Crystal, Space group, System, Theory, Remark, Result, expt.
tetragonal TiWO5, I4mm, under 8 GPa pressure, vdW-DF-cx, -, volume 16.4 Å³ per atom, -
cubic PrYAl4, F-43m, (001) in-plane biaxial strain of +2%, DFT (PBE), "doubtful: the cells may be in different spin or electronic states, so their differences needn't come from the stated change", density of states within about 0.2 eV of the Fermi level 1.706 states/eV per atom; spin polarisation near the Fermi level 60.92 %; largest spin moment on one atom 2.054 μB; energy relative to the unstrained cell 6.428 meV/atom, -
La2NiIn8, P4/mmm, -, DFT (PBE), -, largest spin moment on one atom 0.000 μB, -
tetragonal MnSe, I-4m2, (110) in-plane biaxial strain of +2%, DFT (PBE), -, magnetic moment 0.00 μB per atom, -
orthorhombic SrTiNi2Zn, Amm2, (001) in-plane biaxial strain of +1%, DFT (PBEsol), -, volume 17.9 Å³ per atom, -
GeAsSe, -, "isolated sheet, under an in-plane biaxial strain of +3%", DFT (PBEsol), without LO-TO splitting, highest zone-center phonon 312 cm⁻¹, -
CaO, -, (001) in-plane biaxial strain of +3%, WC, -, volume 14.2 Å³ per atom, "unstrained CaO (Fm-3m): volume 13.94 Å³/atom (298 K, diffraction)"
Ni3S4, Fd-3m, -, PET-OMat-S (machine-learned potential), -, volume 15.0 Å³ per atom, volume 16.05 Å³/atom (diffraction)
monoclinic YNbO4, P2/c, P2/c starting geometry, DFT (PBE), -, lattice constant a 5.133 Å; lattice constant b 5.487 Å; lattice constant c 5.339 Å; density 5.458 g/cm³; mean distance to the nearest neighbour 1.978 Å; β of the conventional cell 95.89 °, "YNbO4 (β-fergusonite, C2/c): density 5.57 g/cm³ (calculated from cell)"
trigonal TaNbN2, P3m1, -, LAK, doubtful: it includes the strain energy of another functional's geometry, formation energy -1.20 eV per atom, -
tetragonal LiCoO2, P4/mmm, -, DFT (PBE), -, density 4.937 g/cm³; mean distance to the nearest neighbour 1.886 Å; lattice constant a 2.954 Å; lattice constant c 3.773 Å; shortest distance from Co to another atom 1.886 Å, LiCoO2 (R-3m): density 5.1 g/cm³
rhombohedral LiGaSn2O6, R3, -, SevenNet-0 (machine-learned potential), -, shear modulus (Hill average) 54.10 GPa; Young's modulus (Hill average) 142.9 GPa; elastic constant C11 235.4 GPa; elastic constant C12 106.6 GPa; elastic constant C13 77.28 GPa; elastic constant C33 207.2 GPa, -
monoclinic GeSi5N8, Pm, (010) in-plane biaxial strain of -3%, HSE06+D3(BJ), -, calculated smallest direct gap 5.525 eV, -
monoclinic AlB5P6, Cm, "ε_[100] = +0.8%, uniaxial", PET-OMat-S (machine-learned potential), -, volume 13.2 Å³ per atom, -
orthorhombic Pb2TeS, Imma, -, DFT (PBEsol), -, density of states within about 0.2 eV of the Fermi level 0.235 states/eV per atom, -
trigonal WMoS2Se2, P3m1, -, rev-vdW-DF2, -, shear modulus (Hill average) 39.72 GPa; Young's modulus (Hill average) 95.96 GPa; elastic constant C11 208.2 GPa; elastic constant C12 46.50 GPa; elastic constant C13 11.45 GPa, -